Calculated properties

According to PBE0, PbSe (space group F-43m) has a computed energy band gap of 1.79 eV. When PbSe (Fm-3m) is measured, the band gap is 0.26 eV (295 K, optical absorption edge).
According to PBE, Bi3Ga2In (space group I-4m2) ((001) biaxial strain, ε = +3%) has a computed energy band gap of 0.00 eV.